First-principles data

## CoMnCSe in Pmn2_1
GGA-PBEsol results
formation energy from the elements: 0.07 eV per atom

## AlN in Fm-3m
GGA-PBEsol results
remark: without LO-TO splitting
ω_max(Γ): 466 cm-1
experimental value: AlN (F-43m): highest zone-centre phonon 646 cm⁻¹ (film, infrared spectroscopic ellipsometry)

## HgGeI4, sheet
HSE06 hybrid DFT results
calculated bandgap: 1.69 eV

## w-boron nitride in P6_3mc, -1% biaxial strain in the (11-20) plane
GGA-PBEsol results
elastic strain energy: 4.097 meV/atom
avg. in-plane stress (+ = tension): -10.82 GPa

## FeCo2Ni in Cmmm, -1% biaxial strain in the (001) plane
MACE-MPA-0 (machine-learned potential) results
atomic volume: 11.1 Å³ per atom

## SrCdBiF in P4/nmm
DFT-LDA results
direction-averaged hole mass mh (harmonic mean): 0.358 m₀

## Co2RuO4 in Imma
HSEsol results
maximum local spin moment: 2.462 μB

## CuHg3 in Pm-3m
LAK results
electronic DOS in a window of about ±0.2 eV centered on the Fermi energy: 0.354 states/eV per atom
average vF: 6.967 10⁵ m/s

## orthorhombic tridymite (silicon(IV) oxide) in C222_1, -0.8% uniaxial strain along [100]
HSE06 hybrid DFT results
calculated bandgap: 7.33 eV
experimental value: unstrained SiO2 (amorphous, fused silica): band gap 9.0 eV (298 K)

## Cd4ZnHgTe6 in Pm, +1.5% uniaxial strain along [010]
r2SCAN meta-GGA results
calculated minimum vertical band gap: 0.819 eV

## dibismuth tritelluride (Bi2Te3), 2D sheet
PBEsol+D3(BJ) results
EA: 4.26 eV

## Pt2WGa in Fm-3m
GGA-PBEsol results
formation energy from the elements: 0.01 eV per atom

## tetragonal scheelite NaO4I, +3% biaxial strain in the (001) plane
HSE06@PBE results
calculated minimum vertical band gap: 3.997 eV

## MnTaC2 in Amm2, on the lattice of MnVC2
GGA-PBE results
electronic DOS in a window of about ±0.2 eV centered on the Fermi energy: 0.500 states/eV per atom
average vF: 3.789 10⁵ m/s
spin polarization near EF: -22.58 %
maximum local spin moment: 0.503 μB

## HfTiS4 in P-3m1
optB88-vdW results
c33: 45.59 GPa
c44: 12.22 GPa
Voigt-Reuss-Hill Poisson ratio ν_VRH: 0.226

## MoSSe in P-6m2, -0.75% biaxial strain in the (0001) plane
PBE+D3(BJ) results
atomic volume: 18.2 Å³ per atom

## W3Fe in R-3m
vdW-DF-C09 results
net magnetic moment μ: 0.54 μB/atom

## MgHfSi2O7 in C2, -3% uniaxial strain along [010]
GGA-PBE results
elastic strain energy: 5.644 meV/atom
uniaxial normal stress (compression negative): -4.927 GPa

## wurtzite mercury(II) sulfide
PET-MAD-S 1.6 (machine-learned potential) results
isotropic shear modulus μ (Hill approximation): 12.83 GPa
Hill Young's modulus EH: 35.66 GPa
c11: 72.07 GPa
c12: 48.67 GPa
c13: 39.64 GPa
c33: 86.59 GPa

## Cr2Tl in I4/mmm, +0.5% uniaxial strain along [001]
DFT-LDA results
electronic DOS in a window of about ±0.2 eV centered on the Fermi energy: 0.915 states/eV per atom
average vF: 3.087 10⁵ m/s

## Ga4SbAs3 in P-43m, on the lattice of In4SbAs3
PET-MAD-S 1.6 (machine-learned potential) results
isotropic shear modulus μ (Hill approximation): 28.00 GPa
Hill Young's modulus EH: 60.60 GPa
c11: 55.84 GPa
c12: 8.33 GPa
c44: 31.25 GPa
Voigt-Reuss-Hill Poisson ratio ν_VRH: 0.082

## Ti2NiCu in P21/m, +0.75% uniaxial strain along [001]
EAM (force field) results
atomic volume: 14.6 Å³ per atom

## Pb2PdO3 in Immm
GGA-PBE results
calculated bandgap: 0.00 eV

## PbSrSn2Se6 in Imm2
r2SCAN meta-GGA results
remark: doubtful: the gap is so narrow that the bands may be crossed or inverted
calculated bandgap: 0.10 eV

## Ba4ZnCdSn2 in R-3m
SevenNet-0 (machine-learned potential) results
c44: 5.60 GPa

## CaMg9Co2 in P6/mmm, +0.8% uniaxial strain along [1-100]
GGA-PBE results
calculated bandgap: 0.00 eV

## Sn2GeSiN4 in Pmc2_1
HSE06@PBE results
calculated minimum vertical band gap: 1.624 eV

## HfSnO4 in P2_12_12
r2SCAN meta-GGA results
remark: doubtful: the cells may differ in a second way, such as a distortion that only some of them made, so their differences needn't come from the stated change
calculated bandgap: 3.77 eV

## Ge2SSe, sheet
GGA-PBE results
ionization energy: 4.69 eV

## YSc4N5 in R-3m
PET-OMAD-S (machine-learned potential) results
c44: 155.7 GPa

## Sn2GeSi5 in Cm
DFT-LDA results
bulk modulus: 77 GPa

## SnGeSeTe in R3m
vdW-DF-cx results
remark: doubtful: the gap is so narrow that the bands may be inverted
direction-averaged hole mass mh (harmonic mean): 0.156 m₀